According to HSE, SrLaInO4 (space group I4mm, no. 107) has an electron effective mass of 0.61 m0.
At the WC level, CaTl2I4 (space group C2/m, no. 12) (remark: doubtful: it includes the strain energy of another functional's geometry) shows a ΔHf of -1.19 eV atom⁻¹.
According to PET-OMat-S (machine-learned potential), W3Ti2Si2C7 (space group R3m) has a ΔHf of 0.16 eV atom⁻¹.
According to BEEF-vdW, Mg3HgZn4Se8 (space group P3m1) has a calculated min. direct gap of 0.560 eV.
At the SCAN+rVV10 level, ScSbTe (space group P4/nmm, no. 129) shows a calculated electronic band gap of 0.00 eV.
According to SCAN+rVV10, Pb2TiTaO6 (space group P4/mmm, no. 123) has an electronic density of states near the Fermi level (within about 0.2 eV) of 0.313 states/eV per atom.
At the GGA-PBEsol level, Mg4Zn2S3Te3 (space group P3m1, no. 156) (at the lattice parameters of Cd4Zn2S3Te3) shows an electron effective mass of 0.17 m0.
According to PET-OMat-S (machine-learned potential), ScRhNiSn (space group F-43m, no. 216) has a mean atomic volume of 16.2 Å³/atom.
At the GGA-PBEsol level, NaCdCO3F (space group P-6m2, no. 187) shows a mean atomic volume of 13.2 Å³/atom.
At the HSE level, MgTaNi2 (space group P4/mmm, no. 123) shows a ΔHf of -0.18 eV atom⁻¹.
According to TASK, Sr2CaSe3 (space group Cmcm, no. 63) has a calculated electronic band gap of 3.22 eV.
At the MACE-MPA-0 (machine-learned potential) level, KAg3CdC6N6 (space group P312, no. 149) ((0001)-plane biaxial strain: +0.5%) (remark: doubtful: it relaxed to a cell whose proportions differ from the given one's by over 8%) shows a mean atomic volume of 21.7 Å³/atom.
According to DFT-LDA, PdO2F2 (space group P-1) (+2.4% biaxial strain in the (100) plane) has an electron effective mass of 1.86 m0.
When C18H16N2O4 (P-1) is measured, the volume is 9.92 Å³/atom (293 K, diffraction). According to rVV10, C18H16N2O4 (space group P-1) has a mean atomic volume of 9.3 Å³/atom.
According to r²SCAN, Ga4AlInN6 (space group Cmmm) (+1.6% uniaxial strain along [001], other dimensions held) has an energy difference ΔE with respect to the unstrained lattice of 2.588 meV atom⁻¹ and a tension-positive uniaxial stress of 5.112 GPa.
According to rVV10, C32H34N2O2S2 (space group P-1) (at 1.5 GPa) (remark: doubtful: the cell isn't fully relaxed) has an electron effective mass of 2.11 m0.
At the r²SCAN level, InTlF6 (space group R-3, no. 148) shows a ΔHf of -2.39 eV atom⁻¹.
At the AM05 level, Sn5SSe3Te (space group I4mm) (-1% uniaxial strain along [001]) (remark: doubtful: the gap is so narrow that the bands may be crossed or inverted) shows a calculated min. direct gap of 0.156 eV.
According to PET-MAD-S 1.6+D3(BJ) (machine-learned potential), NaCdF3 (space group Pm-3m, no. 221) has a longitudinal wave velocity of the polycrystalline aggregate of 4.986 km/s, an aggregate shear-wave velocity VS of 2.369 km/s and an elastic Debye temperature θD of 313.3 K.
According to GGA-PBEsol, Fe2Si (space group P-3m1, no. 164) (-1.6% uniaxial deformation along [0001]) has a mean atomic volume of 10.3 Å³/atom.
At the r²SCAN level, inverse Heusler Fe2CoSi (space group F-43m, no. 216) ((001)-plane biaxial strain: +1%) shows an electronic density of states near the Fermi level (within about 0.2 eV) of 0.530 states/eV per atom, a ⟨vF⟩ of 3.897 10⁵ m/s, a spin polarisation near the Fermi level of -11.74 %, a maximum atom-resolved spin moment of 2.830 Bohr magnetons, an orbital moment m_orb of the most strongly magnetic element of 0.026 Bohr magnetons and an energy difference ΔE with respect to the unstrained lattice of 1.825 meV atom⁻¹.
According to r²SCAN, CaAuCd3 (space group I4mm) has a mean atomic volume of 23.9 Å³/atom.
At the GGA-PBEsol level, IrAsS (space group Pmn21) shows a calculated electronic band gap of 0.86 eV.
According to GGA-PBEsol, MnGeO3 ilmenite ((0001)-plane biaxial strain: -1%) has a net magnetic moment μ of 0.00 μB/atom.